Calculated properties

With HSE06, we obtain for GeF2 (P212121) a calculated band-gap energy of 5.21 eV.

With r2SCAN, we obtain for a (010) slab of MgZn3O4 (Pmn21, No. 31) an ionization energy of 6.18 eV.

Calculations on scheelite-type LuVO4 (I41/a) with r2SCAN+rVV10 yield a bulk modulus B0 of 171 GPa. Experimentally, LuVO4 (I41/amd) has a bulk modulus of 147 GPa (powder, high-pressure X-ray diffraction in methanol-ethanol).

With RPBE, we obtain for a (110) slab of YHgCd2 (Cmcm, No. 63) (remark: on (110), next to Y) an Ea(H2(g) dissociative adsorption, RPBE) of 0.437 eV and an ETS for H2 dissociation in RPBE of 0.44 eV.

Calculations on Mg2SnGeN4 (Pmn21) with r2SCAN yield a ΔEf of -0.60 eV atom⁻¹.

With r2SCAN+rVV10, we obtain for FeCo4Al (C2/m) (remark: 72% if the elements aren't told apart) a proportion of the equilibrium particle surface occupied by the dominant facet type of 26 %.

Calculations on CsNdCdTe3 (Cmcm, No. 63) with r2SCAN+rVV10 (remark: 4f moments left out) yield a magnetic moment of 0.00 μ_B/atom.

Calculations on TaIrZn (Cmcm) with r2SCAN yield a volume per atom of 15.1 Å³ per atom.

Calculations on NaNbO3 (R3c) with G0W0 with spin-orbit coupling yield a calculated band-gap energy of 4.60 eV. In the lab, NaNbO3 (Pbcm) shows a band gap of 3.4 eV (approximate typical value).

With r2SCAN, we obtain for Sr2Pd3 (Cmce, No. 64) a ΔEf of -0.65 eV atom⁻¹.

Calculations on the (010) surface of N6S5 (C2/c) with r2SCAN+rVV10 yield a γ_surf of 0.17 J/m2.

Calculations on a (10-14) slab of LaHfN2 (R-3m, No. 166) with the study of adsorption in HSE06+D4 (starting from r2SCAN's structures) yield an adsorption energy ΔE_H calculated with HSE06+D4 of -0.36 eV.

With r2SCAN+rVV10, we obtain for arsenopyrite-type FeSbS a magnetic moment of 0.00 μ_B/atom.

Calculations on a (11-21) slab of Rh3Cu2Sb (P-62m, No. 189) with r2SCAN+rVV10 yield a γ_surf of 2.02 J/m2.

Calculations on disodium metasilicate (Cmc21, No. 36) with the study of doping limits (r2SCAN, against HSE06's band edges) yield an upper limit of the Fermi level under n-type doping, measured down from the CBM of -0.25 eV and a p-type doping limit relative to the valence band maximum of 0.32 eV.

With r2SCAN, we obtain for Li2PtIn (F-43m, No. 216) a volume per atom of 15.8 Å³ per atom.

Calculations on Ra5Rh14B10 (Fmmm, No. 69) with r2SCAN yield a D_calc of 10.28 g/cm^3, an energy above the lowest-energy combination of other phases of 58 meV atom⁻¹, an E_coh per atom of 5.38 eV atom⁻¹ and a DOS at the Fermi level of 0.22 per eV per atom.

Calculations on a (10-17) slab of ilmenite cadmium titanium oxide with r2SCAN yield a γ_surf of 0.90 J/m2.

Calculations on WTe3O12 (P-1, No. 2) with HSE06 yield a calculated band-gap energy of 3.55 eV.

With r2SCANh, we obtain for chalcopyrite cadmium germanium diphosphide (I-42d, No. 122) (elements: metals) a ΔE for the lowest-energy site swap of two unlike atoms of 1.69 eV.

With r2SCAN, we obtain for the (112) surface of NbRhP (Pnma) a γ_surf of 1.86 J/m2.

With r2SCAN+rVV10, we obtain for Y3InO (Pm-3m, No. 221) a bulk modulus B0 of 90 GPa.

With HSE06+D3, we obtain for SnP2Se3S3 (R3, No. 146) a magnetic moment of 0.00 μ_B/atom.

Calculations on the (112) surface of TiPt2Cu (I4/mmm) with the study of adsorption in HSE06 (starting from r2SCAN's structures) yield a hybrid-DFT (HSE06) adsorption energy for *H of -0.54 eV, an E_ads of CO (HSE06) of -1.29 eV and a HSE06 adsorption energy of H relative to that of CO of 0.75 eV.

With r2SCAN, we obtain for a (103) slab of MnPd7Ge2 (I4/mmm, No. 139) a work function φ of 4.58 eV.

Calculations on Sr2SnS4 (Ama2, No. 40) with r2SCAN yield a magnetic moment of 0.00 μ_B/atom.

Calculations on Zr15NbO32 (I222, No. 23) with r2SCAN yield a bulk modulus B0 of 184 GPa.

Calculations on Ti4Zn3Al (Pmmm, No. 47) with r2SCAN+rVV10 yield a D_calc of 5.58 g/cm^3, an energy above the lowest-energy combination of other phases of -1 meV atom⁻¹, an E_coh per atom of 3.87 eV atom⁻¹ and a DOS at the Fermi level of 0.45 per eV per atom.

With r2SCAN+rVV10, we obtain for a (110) slab of Ag2In2Te3S (C2, No. 5) an electron affinity at the semilocal level of 4.53 eV and a depth of the valence band maximum below the vacuum level in semilocal DFT of 5.24 eV.

With r2SCAN, we obtain for Mg8Pd40Sb7P (I4/mmm) a magnetic moment of 0.00 μ_B/atom.

With r2SCAN, we obtain for TlNi3S3 (P63/m, No. 176) a ΔEf of -0.44 eV atom⁻¹.

Calculations on Au substituting for Pb (Au(Pb)) in Cs2PbO2 (P-1, No. 2) with r2SCAN+rVV10, against HSE06's band edges yield an acceptor ionization energy of 1.22 eV and a depth ΔE of the deepest defect level from the closer of Ec and Ev of 1.22 eV.